Calculated properties

PBEsol run on N1 Na1 Sn1 (P63mc) finished: a-axis length = 3.321 Å, lattice constant c = 10.89 Å, ρ_calc = 4.974 g cm⁻³, average nearest-neighbor distance = 2.295 Å, shortest interatomic contact = 2.199 Å [experimental value: a = 3.331, c = 10.892 Å (220 K, diffraction)]
LDA run on N2 Nb1 Ta1 (Imm2) finished: a-axis length = 2.863 Å, cell parameter along the b axis = 2.863 Å, lattice constant c = 10.14 Å, ρ_calc = 12.06 g cm⁻³, average nearest-neighbor distance = 2.188 Å, shortest interatomic contact = 2.183 Å
r2SCAN run on Al1 Ga2 Sb3 (P3m1) finished: a-axis length = 4.352 Å, lattice constant c = 10.64 Å
PBE run on Li1 S2 Sc1 (R-3m), point defect Cl_S, 1 in 14 finished: a-axis length = 3.690 Å, lattice constant c = 18.28 Å, mean dopant–neighbour distance over the 6 closest atoms = 2.776 Å, change in cell volume per atom = -0.171 %
PBE run on germanium monosulfide (GeS), 2D form finished: a-axis length = 3.669 Å, cell parameter along the b axis = 4.409 Å, vertical distance between the top and bottom atoms = 2.554 Å
PBE run on B3 In1 Sb4 (Pmm2) finished: a-axis length = 3.833 Å, cell parameter along the b axis = 8.120 Å, lattice constant c = 5.648 Å, ρ_calc = 5.991 g cm⁻³, average nearest-neighbor distance = 2.375 Å, mean separation ⟨d⟩ between indium and its 4 closest neighbors = 2.765 Å
PBEsol run on TiO2 (Imma), under +3% of biaxial strain in the (100) plane finished: a-axis length = 3.675 Å, cell parameter along the b axis = 3.886 Å, lattice constant c = 9.839 Å
PBEsol run on Cr1 N4 Ti3 (Pm-3m) finished: a-axis length = 4.176 Å
PBEsol run on indium(I) bromide (InBr) (Cmcm) finished: a-axis length = 4.479 Å, cell parameter along the b axis = 12.09 Å, lattice constant c = 4.494 Å [experimental value: a = 4.46, b = 12.39, c = 4.73 Å (diffraction, on the paper's own axes)]
PBEsol run on B4 Mn1 Ta1 (R3m), under +1% of biaxial strain in the (0001) plane finished: a-axis length = 3.025 Å, lattice constant c = 19.95 Å
PBEsol run on Cu1 Ga1 S1 Se1 (P3m1) finished: a-axis length = 3.867 Å, lattice constant c = 6.321 Å
r2SCAN run on Na2PdC2 (P-3m1) finished: a-axis length = 4.432 Å, lattice constant c = 5.244 Å [experimental value: a = 4.464 Å (powder diffraction)]